Calculations on HfClF3 (I4mm) with DD-r2SCANH with spin-orbit coupling yield a computed VBM–CBM gap of 7.42 eV.
With HSE06 hybrid DFT, we obtain for Li₃NbS₄ (#215) a computed VBM–CBM gap of 3.79 eV.
With HSE06 hybrid DFT, we obtain for PbBiO2I (P4/mmm) a computed VBM–CBM gap of 1.86 eV. In experiments on PbBiO2I (alloy, I4/mmm), the band gap is 2.2 eV (absorption edge in diffuse reflectance at ambient pressure).
With HSE06 hybrid DFT, we obtain for Ba₂O₆TbV (#225) (remark: 4f levels left out) a computed VBM–CBM gap of 2.84 eV.
With r2SCAN+U, we obtain for FeO₃Zn (#146) a computed VBM–CBM gap of 0.47 eV.
With HSE06 hybrid DFT, we obtain for B₂BeCSr (#62) a computed VBM–CBM gap of 0.07 eV.
With HSE06 hybrid DFT, we obtain for Ga₃O₇P (#160) a computed VBM–CBM gap of 5.43 eV.
Calculations on S₃SnZr (#62) with DFT (PBE) yield a computed VBM–CBM gap of 1.06 eV. As measured, S3SnZr (Pnma) has a band gap of 1.16 eV (powder, optical measurement).
Calculations on GeSi2O6 (I-42d) with GW (G₀W₀@r2SCAN) yield a computed VBM–CBM gap of 9.03 eV.
Calculations on LiCuSe (P63/mmc) with HSE06+D3 yield a computed VBM–CBM gap of 1.48 eV.
Calculations on NdRb₂ScSe₄ (#166) with r2SCAN+rVV10 (remark: 4f levels left out) yield a computed VBM–CBM gap of 1.80 eV.
Calculations on Cu3SbI6 (P31m) with DD-r2SCANH with spin-orbit coupling yield a computed VBM–CBM gap of 1.82 eV.
Calculations on AlCuSe₄Sn (#16) with HSEsol yield a computed VBM–CBM gap of 0.91 eV. As measured, AlCuSe4Sn (tetragonal) has a band gap of 1.9 eV.
With r2SCAN meta-GGA, we obtain for C₂Ta₂V (#63) a computed VBM–CBM gap of 0.00 eV.
With r2SCAN meta-GGA, we obtain for zhangpeishanite (BaClF) a computed VBM–CBM gap of 5.95 eV.
With r2SCAN+rVV10, we obtain for B₂CrFeO₆ (#14) a computed VBM–CBM gap of 1.27 eV.
Calculations on Lu₄O₉Pr₂ (#8) with DFT (PBEsol) (remark: 4f levels left out) yield a computed VBM–CBM gap of 3.32 eV.
Calculations on F₅Lu₃SSe (#160) with G0W0 with spin-orbit coupling yield a computed VBM–CBM gap of 3.77 eV.
With HSE06 hybrid DFT, we obtain for BiF₆Lu (#187) a computed VBM–CBM gap of 7.01 eV.
Calculations on I₆K₂Th (#162) with HSE06 hybrid DFT yield a computed VBM–CBM gap of 4.27 eV.
Calculations on LaYN2 (R-3m) with GW (G₀W₀@r2SCAN) yield a computed VBM–CBM gap of 0.80 eV.
With r2SCAN+rVV10, we obtain for Ag₃LiTe₂ (#4) a computed VBM–CBM gap of 0.39 eV.
Calculations on BMgRh₆Ti (#216) with DFT (PBEsol) yield a computed VBM–CBM gap of 0.00 eV.
With r2SCANh, we obtain for Y2V2O3S2 (I4/mmm) a computed VBM–CBM gap of 1.54 eV.